Ce2CoSi3 (P6/mmm): calculated and measured properties

### Volume
| source | value | notes |
|---|---|---|
| DFT (r2SCAN) | 19.56 Å³/atom | calculated |
| expt. | 19.89 Å³/atom | diffraction |